Simulation summary

With r2SCAN+rVV10, we obtain for AgCd4 (P-3m1, trigonal) a volume of 20 Å³ per atom.
With PBE, we obtain for Ca3Pb (Pm-3m, cubic) a volume of 33 Å³ per atom.
With PBEsol, we obtain for ScZrF7 (P4_2nm, tetragonal) a volume of 14 Å³ per atom.
Calculations on ErScCl6 (R-3, rhombohedral) with r2SCAN+rVV10 yield a volume of 25 Å³ per atom.
With r²SCAN, we obtain for TmZnIn (P6_3mc, hexagonal) a volume of 22 Å³ per atom.
Calculations on Zn2GeO4 (I-42d, tetragonal) with r²SCAN yield a volume of 12 Å³ per atom. As measured, Zn2GeO4 (R-3) has a volume of 13.41 Å³/atom (diffraction).
With r2SCAN+rVV10, we obtain for LaBi (Fm-3m) a volume of 36 Å³ per atom.
Calculations on GaTeCl (Pnnm, orthorhombic) with r2SCAN+rVV10 yield a volume of 29 Å³ per atom. When it is measured, the volume is 28.80 Å³/atom (diffraction).
With r²SCAN, we obtain for YNiGa (Pnma, orthorhombic) a volume of 18 Å³ per atom.
With r2SCAN+rVV10, we obtain for Sr3SnSe4 (R-3m) a volume of 30 Å³ per atom.
Calculations on CsPtGa (P4/nmm, tetragonal) with PBE yield a volume of 38 Å³ per atom.
With r2SCAN+rVV10, we obtain for Na3YCl6 (R-3, rhombohedral) a volume of 26 Å³ per atom. In the lab, Na3YCl6 (P21/c) shows a volume of 25.23 Å³/atom (293 K, diffraction).
With r²SCAN, we obtain for LiCuCl2 (R-3m, rhombohedral) a volume of 17 Å³ per atom.
With r²SCAN, we obtain for Sm3Sc3Pd2Ag (P-62m, hexagonal) a volume of 24 Å³ per atom.
Calculations on Zn(H2PO2)2 (Pmma) with r2SCAN+rVV10 yield a volume of 11 Å³ per atom.
Calculations on Tm2Ni4InGa (Pmm2, orthorhombic) with PBEsol yield a volume of 16 Å³ per atom.
Calculations on PbZnF6 (R-3, rhombohedral) with optB86b-vdW yield a volume of 14 Å³ per atom. In experiments on it, the volume is 13.86 Å³/atom (diffraction).
Calculations on Sr2MgTeO6 (C2/m, monoclinic) with r²SCAN yield a volume of 12 Å³ per atom.
Calculations on Th4Rh4PbSn (P4/m) with r²SCAN yield a volume of 23 Å³ per atom.
Calculations on MgPoO3 (Pnma, orthorhombic) with r²SCAN yield a volume of 12 Å³ per atom.
With r2SCAN+rVV10, we obtain for WMo2S6 (Cmcm, orthorhombic) a volume of 18 Å³ per atom.
Calculations on Rb3TaS4 (I-43m, cubic) with r2SCAN+rVV10 yield a volume of 32 Å³ per atom.
Calculations on Ca2Ni2Al (C2/c) with r²SCAN yield a volume of 19 Å³ per atom.
Calculations on PbCdBr3 (P-3m1, trigonal) with r2SCAN+rVV10 yield a volume of 34 Å³ per atom.